Calculated properties

At the GGA-PBEsol level, the (010) surface of Ga3P2As (Cc) (11.7 Å film) shows an E_surf of 0.8 J m-2.
According to DFT-LDA, a Bi_Se center (site 3 of 3) in ordered W0.5Mo0.5S0.5Se1.5 (P2/m) (1 out of 12) (remark: doubtful: the moment doesn't fit the electron count, so bands are partly filled on this k-mesh) has a calculated largest spacing between adjacent energy levels near the Fermi level of 0.673 eV and a calculated gap between the highest occupied and lowest unoccupied levels of 0.000 eV.
According to GGA-PBEsol, Sc2ZrNiCu2AlGa2 (Amm2) (remark: doubtful) has an isotropic shear modulus μ (Hill approximation) of 45.02 GPa, an E_VRH of 120.1 GPa, a Poisson's ratio from the Hill-averaged bulk and shear moduli of 0.334, an isotropic aggregate VP of 5.379 km s⁻¹, a S-wave velocity of the polycrystalline material of 2.683 km s⁻¹ and a Debye temperature from elastic constants of 357.7 K.
At the HSE06 hybrid DFT level, a Se_S center (site 1 of 3) in La3CrAlS7 (P63) (1 out of 14) (remark: doubtful: it includes the strain energy of another functional's geometry) shows a substitution energy of 0.4 eV.
According to TM, a H_i⁰ center in Ti8AlC4 (C2/m) (calculated in a cell of 26 atoms) has an electronic DOS in a window of about ±0.4 eV centered on the Fermi energy of 0.549 states/eV per atom.
According to r2SCAN meta-GGA, Zr2AuAg (I4/mmm) has an enthalpy of formation of -0.3 eV atom⁻¹.
According to r2SCAN meta-GGA, a neutral As vacancy (site 5 of 5) in Ga3Al3As5Sb (Pm) (24-atom cell) has an avg. 1NN radial relaxation around the defect (+ outward, − inward) of -0.162 angstrom and a largest atomic shift in the host crystal of 0.701 angstrom.
According to AM05, KCaSbI6 (P312) (remark: doubtful: it includes the strain energy of another functional's geometry) has an enthalpy of formation of -1.2 eV atom⁻¹.
At the r²SCAN+D4 level, Ca5N2SeS (Cm) shows a ΔH_mix relative to Ca5N2Se2 (C2/m) and Ca5N2S2 (C2/m) of 2.481 meV atom⁻¹.
At the WC level, CdMgZn4Te6 (Cm) (remark: doubtful: it includes the strain energy of another functional's geometry) shows a ΔH_mix relative to CdZn5Te6 (Cm) and CdMg5Te6 (Cm) of 13.75 meV atom⁻¹.
At the r2SCAN meta-GGA level, a V_Ti⁰ center in MgTi2C (P63/mmc) (calculated in a cell of 32 atoms) shows an electronic DOS in a window of about ±0.4 eV centered on the Fermi energy of 0.718 states/eV per atom.
According to r²SCAN+D3(BJ)-ATM, the (11-20) BaZn2Sb2 surface (P-3m1) (6.8 Å thin film) has an E_surf of 0.5 J m-2.
According to MACE-MPA-0 (machine-learned potential), the (001) Sn2HgBi2 surface (P-1) (17.2 Å thin film) has an E_surf of 0.3 J m-2.
According to r²SCAN+rVV10, hexagonal YSi2 has an electronic DOS in a window of about ±0.4 eV centered on the Fermi energy of 0.498 states/eV per atom.
According to GGA-PBEsol, the (100) Ag3AsS4 surface (I-42m) (8.4 Å thin film) has an IP of 5.7 eV.
At the PET-MAD-S 1.6 (machine-learned potential) level, a V_I⁰ center in Sr2PtI (P21/m) (32-atom supercell, referenced to the pure elements) shows a defect formation energy of 3.8 eV.
According to r²SCAN+SOC, the (110) MgYPdAu surface (F-43m) (11.9 Å thin film) (remark: doubtful: it includes the strain energy of another functional's geometry) has an E_surf of 1.1 J m-2.
At the HSE06 hybrid DFT level, NbGaF6 (Fm-3m) shows a calculated minimum vertical band gap of 4.101 eV.
According to SOGGA, Ga substituting for In in InSnSb2 (R-3m) (1 in 7) (remark: doubtful: it includes the strain energy of another functional's geometry) has a substitution energy of 0.1 eV.
At the HSE06 hybrid DFT level, the (100) TaAsO5 surface (P4/n) (6.6 Å thin film) shows a CBM depth below vacuum of 4.9 eV.
At the GGA-PBEsol level, CaRuPb2O6 (P21/c) (remark: doubtful) shows an enthalpy of formation of -1.5 eV atom⁻¹.
According to HISS, the (001) CaMgS2 surface (Cmcm) (10.9 Å thin film) has a CBM depth below vacuum of 1.5 eV.
According to r2SCAN meta-GGA, an Au_Zn center (4-fold site) in Zn2VO4 (Imma) (1 out of 8) has a substitution energy of 4.2 eV.
At the LDA+U level, Ni2SiO4 (Fd-3m) shows a maximum atom-resolved spin moment of 1.692 μ_B. Measurements on Ni2SiO4 (Pnma) find an ordered moment of 2.08 μB (for Ni, the larger of two sites' moments, at 2 K, by neutron diffraction, on a powder).